formula & symmetry & case & method & remark & atomic volume [Å³ per atom] & experimental value \\
\hline
rhombohedral cadmium metastannate (CdSnO₃) & #161 & - & MACE-MPA-0 (machine-learned potential) & - & 12.8 & - \\
monoclinic Fe₃Pt₆MnNi₂ & #12 & - & MACE-MPA-0 (machine-learned potential) & not the ground state & 14.0 & - \\
trigonal cadmium chloride (CdCl₂) & #156 & - & HSE06+D3(BJ) & - & 24.3 & CdCl2 (R-3m): volume 24.94 Å³/atom (diffraction) \\
trigonal Pb₂GeSn & #156 & -2.4% equibiaxial strain in (0001) & PET-OMat-S (machine-learned potential) & - & 35.6 & - \\
tetragonal CdCuOS & #129 & -0.75% equibiaxial strain in (100) & optB88-vdW & - & 16.4 & - \\
cubic TiNbMoRu & #216 & - & SCAN & - & 15.5 & - \\
monoclinic H₄SnP₂F₂ & #12 & - & r2SCAN+D3(BJ) & - & 14.3 & - \\
3R-NbS2 & R3m & - & HSE06+D3(BJ) & - & 18.1 & - \\
tetragonal Ge₁₃C & #119 & - & DFT (PBEsol) & - & 21.1 & - \\
rhombohedral Sn₃SbO₄F₃ & #146 & - & DFT (PBEsol) & - & 17.8 & - \\
rhombohedral Sn₃Ge₂ & #160 & - & DFT (r2SCAN) & - & 30.2 & - \\
monoclinic YSc₂In₂N₅ & #12 & - & DFT (r2SCAN) & - & 12.6 & - \\